DFT results

Task: estimate the CAM-B3LYP result for Ga₄P₂AsSb (P3m1).
Answer: calculated direct gap Eg,dir 2.805 eV

Q: What does DD-r2SCANH give for SiSSe (C2/m) (-4.5% biaxial strain in the (001) plane)?
A: The calculated band gap Eg is 4.1 eV.

Q: What does DFT-PBEsol give for Rb₂Mg₂PSb (P4mm)?
A: The bulk elastic modulus is 24 GPa.

Task: estimate the DFT-r2SCAN result for AuAlS2 (R-3m).
Answer: minimum optical phonon frequency ω_min at the Γ point (imaginary modes negative) 91.91 cm⁻¹, ⟨ε∞⟩ 7.030, directionally averaged long-wavelength refractive index 2.651 and signed birefringence (nε − nω) 0.365

Task: estimate the rSCAN result for YAlAs₂ (P3m1).
Answer: CBM effective mass 0.14 m0

Q: What does DFT (LDA) give for In₃Te₄ (R3̄m) (ε_[11̄00] = -0.75%, uniaxial)?
A: The near-Fermi-level density of states (DOS, window half-width ≈ 0.2 eV) is 0.240 states/eV per atom, the strain energy is 0.298 meV atom⁻¹ and the stress along the uniaxial loading direction (positive for tension) is -0.449 GPa.

Task: estimate the HSE06+D3(BJ) result for InGaSTe (P-3m1).
Answer: CBM effective mass 0.15 m0

Q: What does DFT-PBEsol give for FePt₂Ni (P4/mmm) (remark: without LO-TO splitting)?
A: The highest-frequency Γ mode without LO–TO splitting is 235 cm⁻¹.

Task: estimate the DFT-r2SCAN result for Cs2RbAlCl6 (Fm-3m).
Answer: density ρ 3.078 g/cm³, mean nearest-neighbour distance 2.713 angstrom, unit-cell edge length a 10.84 angstrom and average nearest-neighbor distance at the 6-coordinate Rb site 3.088 angstrom

Task: estimate the rVV10 result for SiSTe (R3̄m).
Answer: volume per atom 23 Å³/atom

Task: estimate the r2SCAN+rVV10 result for Zn2SSe (I-42d).
Answer: volume per atom 21 Å³/atom

Task: estimate the DFT (LDA) result for ordered Ga₀.₂₅Al₀.₇₅N (Pmn2₁) (remark: doubtful: it includes the strain energy of another functional's geometry).
Answer: ΔEf -1.5 eV/atom

Q: What does DFT-PBEsol give for YBiO4 (C2/c)?
A: The ΔEf is -2.1 eV/atom.

Task: estimate the r2SCAN+D4 result for ordered Mg₀.₄Zn₀.₆Se (I4̄m2).
Answer: ⟨ε∞⟩ 5.431, directionally averaged long-wavelength refractive index 2.330 and signed birefringence (nε − nω) -0.033

Task: estimate the PET-MAD-S 1.6 (machine-learned potential) result for Ti2MoGeSi5 (C2) (remark: without LO-TO splitting).
Answer: highest-frequency Γ mode without LO–TO splitting 384 cm⁻¹

Q: What does DFT-HSE06 give for SnSi₅ (P3m1) (+3% biaxial strain parallel to (0001))?
A: The volume per atom is 23 Å³/atom.

Q: What does DFT-r2SCAN give for CrFe₂Ni (P4/mmm) (at 2.5 gigapascals) (remark: doubtful)?
A: The unit-cell edge length a is 3.543 angstrom, the lattice parameter c is 3.657 angstrom, the density ρ is 8.044 g/cm³, the mean nearest-neighbour distance is 2.505 angstrom and the average nearest-neighbor distance at the 12-coordinate Cr site is 2.532 angstrom.

Q: What does HISS give for YGaH6 (R-3m) (+2% biaxial strain in the (0001) plane, other dimensions held)?
A: The near-Fermi-level density of states (DOS, window half-width ≈ 0.2 eV) is 0.021 states/eV per atom, the strain energy is 4.041 meV atom⁻¹ and the mean in-plane stress (negative in compression) is 3.627 GPa.

Task: estimate the DFT-HSE06 result for Pt₅Pd (Cmmm).
Answer: volume per atom 15 Å³/atom

Task: estimate the DFT-HSE06 result for LaNiO₂ (P4/mmm) (remark: doubtful).
Answer: magnetic moment 0.2 μB per atom

Q: What does DFT-r2SCAN give for ZnGaSbS (Cm)?
A: The volume per atom is 24 Å³/atom.

Q: What does MACE-MPA-0 (machine-learned potential) give for Be₂SiGeP₃Sb (P1)?
A: The bulk elastic modulus is 76 GPa.

Task: estimate the vdW-DF result for CdMg₂SeTe₂ (C222) (remark: without LO-TO splitting).
Answer: highest-frequency Γ mode without LO–TO splitting 289 cm⁻¹

Q: What does DFT-PBEsol give for CsAuH₂ (R3̄m) (remark: doubtful: it relaxed to a cell whose proportions differ from the given one's by over 8%)?
A: The volume per atom is 27 Å³/atom.

Q: What does DFT-r2SCAN give for hafnon (HfSiO₄) (at 5 gigapascals)?
A: The volume per atom is 10 Å³/atom.
Measurements on HfSiO4 (I41/amd) at ambient pressure find a volume of 10.73 Å³/atom (diffraction).

Task: estimate the DFT-HSE06 result for GaAl₃P₃As (R3m).
Answer: calculated direct gap Eg,dir 2.628 eV

Q: What does DFT-PBEsol give for ordered In₀.₅Al₀.₅N (R3̄m)?
A: The calculated band gap Eg is 2.0 eV.
In the lab, In0.5Al0.5N (alloy, wurtzite, P63mc) shows an optical gap of 2.56 eV (film, sputtered on sapphire, degenerate n-type 10^20-10^21 cm-3, Burstein-Moss shifted).

Q: What does DFT-PBEsol give for 2H-ScCuO2 (P63/mmc) (-3% uniaxial strain along [1-100]) (remark: without LO-TO splitting)?
A: The highest-frequency Γ mode without LO–TO splitting is 742 cm⁻¹.

Q: What does DFT-HSE06 give for Nb2CuSn (P4/mmm)?
A: The calculated band gap Eg is 0.0 eV.

Task: estimate the DFT-HSE06 result for LiNbO3-type ZnTiO3 (R3c) (-1.5% uniaxial strain along [0001]).
Answer: calculated direct gap Eg,dir 4.644 eV
When unstrained ZnTiO3 (R-3) is measured, the band gap is 3.1 eV.

Task: estimate the DFT-PBEsol result for Pb4HgZnTe6 (P3m1) (remark: doubtful).
Answer: ⟨ε∞⟩ 10.76 and directionally averaged long-wavelength refractive index 3.280

Q: What does DFT-HSE06 give for SrCaNI (P3̄m1)?
A: The calculated direct gap Eg,dir is 3.145 eV.